First-principles data

Q: What does PET-OMat-S (machine-learned potential) give for D022 TiAl3 in I4/mmm?
A: The volume is 15.8 Å³ per atom.

Q: What does PET-OMAD-S (machine-learned potential) give for Zn8S7Se in P3m1 (ε_[0001] = +2%, uniaxial)?
A: The volume is 19.8 Å³ per atom.

Q: What does PBE give for Cr2MnAs in I-4?
A: The volume is 12.9 Å³ per atom.

Task: estimate the rev-vdW-DF2 result for Na4Br3Cl in Pm-3m (P = 2 GPa).
Answer: volume 23.4 Å³ per atom

Task: estimate the LDA result for YHf2Zr in Pmm2.
Answer: volume 22.7 Å³ per atom

Task: estimate the MACE-MPA-0+D3(BJ) (machine-learned potential) result for Ga2SeS in P-6m2.
Answer: volume 23.6 Å³ per atom

Q: What does PBEsol give for NbMoN2 in P-6m2?
A: The volume is 10.2 Å³ per atom.

Task: estimate the r²SCAN result for ScInGa2O6 in P-3m1.
Answer: volume 11.2 Å³ per atom

Q: What does PBE give for Pd3Cu3Sb2 in R-3m (at 4 GPa)?
A: The volume is 15.5 Å³ per atom.

Task: estimate the r²SCAN result for In2PAs in P-4m2.
Answer: volume 27.1 Å³ per atom

Task: estimate the PBEsol result for KAlRu2O6 in Imm2 (under biaxial strain of -0.5% in the (001) plane).
Answer: volume 10.6 Å³ per atom

Task: estimate the LDA result for lead zirconate (PbZrO3) in Amm2.
Answer: volume 13.9 Å³ per atom
When it is measured, the volume is 14.36 Å³/atom (diffraction).

Q: What does r2SCAN+D3(BJ) give for PHF2 in P212121?
A: The volume is 12.2 Å³ per atom.

Task: estimate the MACE-MPA-0+D3(BJ) (machine-learned potential) result for GaAlP2 in P3m1.
Answer: volume 20.3 Å³ per atom

Task: estimate the r²SCAN result for Nb4As3P in Cm.
Answer: volume 17.2 Å³ per atom

Task: estimate the MACE-MPA-0 (machine-learned potential) result for CsBa2AsCl2 in P-6m2 (ε_[11-20] = +2.25%, uniaxial).
Answer: volume 39.7 Å³ per atom

Task: estimate the PET-MAD-S 1.6 (machine-learned potential) result for Ga2TeSe in Pbcm.
Answer: volume 26.6 Å³ per atom

Task: estimate the PBE result for gadolinium cuprate (Gd2CuO4) in I4/mmm (under biaxial strain of -1.5% in the (001) plane).
Answer: volume 12.8 Å³ per atom
In experiments on unstrained Gd2CuO4 (I4/mmm), the volume is 12.75 Å³/atom (diffraction).

Task: estimate the SevenNet-l3i5 (machine-learned potential) result for AgInSn in P3m1 (remark: doubtful: it relaxed to a cell whose proportions differ from the given one's by over 8%).
Answer: volume 24.4 Å³ per atom

Task: estimate the PET-MAD-S 1.6 (machine-learned potential) result for CuIn2 in P-3m1 (P = 4 GPa).
Answer: volume 19.1 Å³ per atom

Task: estimate the LDA result for TiNiSi2 in P4/mmm (+3% biaxial strain in the (001) plane).
Answer: volume 12.5 Å³ per atom

Q: What does PET-OMat-S (machine-learned potential) give for Cd3ZnN in Pm-3m?
A: The volume is 20.0 Å³ per atom.

Task: estimate the PET-MAD-S 1.6 (machine-learned potential) result for mercury titanate (HgTiO3) in R-3c (ε_[1-100] = +1%, uniaxial).
Answer: volume 11.5 Å³ per atom

Q: What does rVV10 give for SnReS3Se in P3m1 (P = 0.5 GPa)?
A: The volume is 21.8 Å³ per atom.